DFT results

r2SCAN+D4 run on CdBaCO3F2 in P6_3/m, in the BaZnCO3F2 lattice (remark: without LO-TO splitting) finished: maximum zone-center phonon frequency (no LO-TO splitting) = 1501 cm-1
PET-MAD-S 1.6 (machine-learned potential) run on GaNaS2 in I-42d (remark: without LO-TO splitting) finished: maximum zone-center phonon frequency (no LO-TO splitting) = 371 cm-1
DFT (LDA) run on BiYK2S4 in P2/m, uniaxial [100] strain of +2.25% (remark: without LO-TO splitting) finished: maximum zone-center phonon frequency (no LO-TO splitting) = 267 cm-1
DFT (r2SCAN) run on Rb2CsAt3 in P-3m1, under biaxial strain of +1% in the (0001) plane (remark: without LO-TO splitting) finished: maximum zone-center phonon frequency (no LO-TO splitting) = 79 cm-1
LDA+SOC run on IrWTa2 in Fm-3m (remark: without LO-TO splitting) finished: maximum zone-center phonon frequency (no LO-TO splitting) = 183 cm-1
DFT (PBEsol) run on rhombohedral TiBaO3, at 15 GPa (remark: doubtful: two programs disagree under PBEsol; without LO-TO splitting) finished: maximum zone-center phonon frequency (no LO-TO splitting) = 529 cm-1 [experiment: TiBaO3 (R3m) at ambient pressure: highest zone-centre phonon 522 cm⁻¹ (single crystal, Raman scattering)]
hybrid DFT (HSE06) run on CoB in Pnma, -1.5% biaxial strain in the (010) plane (remark: without LO-TO splitting) finished: maximum zone-center phonon frequency (no LO-TO splitting) = 703 cm-1
GFN1-xTB (tight binding) run on open-framework Si (Si24), under biaxial strain of +0.5% in the (010) plane (remark: without LO-TO splitting) finished: maximum zone-center phonon frequency (no LO-TO splitting) = 472 cm-1 [experiment: unstrained Si (diamond cubic, Fd-3m): highest zone-centre phonon 520 cm⁻¹ (single crystal, micro-Raman)]
DFT (PBEsol) run on MgBaPH in P6_3mc, under biaxial strain of -3% in the (0001) plane (remark: without LO-TO splitting) finished: maximum zone-center phonon frequency (no LO-TO splitting) = 1170 cm-1
WC run on B4P2AsSb in P3m1 (remark: without LO-TO splitting) finished: maximum zone-center phonon frequency (no LO-TO splitting) = 782 cm-1
SevenNet-l3i5 (machine-learned potential) run on Al4Co2Rh in R-3m (remark: without LO-TO splitting) finished: maximum zone-center phonon frequency (no LO-TO splitting) = 346 cm-1
hybrid DFT (HSE06) run on LiCuGa2Se2S2 in C2, -2.4% biaxial strain in the (010) plane (remark: without LO-TO splitting) finished: maximum zone-center phonon frequency (no LO-TO splitting) = 414 cm-1
hybrid DFT (HSE06) run on Al2Cr in P6/mmm (remark: without LO-TO splitting) finished: maximum zone-center phonon frequency (no LO-TO splitting) = 453 cm-1
DFT (PBEsol) run on Li4ZnN2 in R-3m (remark: without LO-TO splitting) finished: maximum zone-center phonon frequency (no LO-TO splitting) = 708 cm-1
DFT (PBEsol) run on Al4PtCuIr2 in C222 (remark: without LO-TO splitting) finished: maximum zone-center phonon frequency (no LO-TO splitting) = 478 cm-1
hybrid DFT (HSE06) run on wurtzite-kesterite SnZnAg2S4, under biaxial strain of -0.75% in the (001) plane (remark: without LO-TO splitting) finished: maximum zone-center phonon frequency (no LO-TO splitting) = 361 cm-1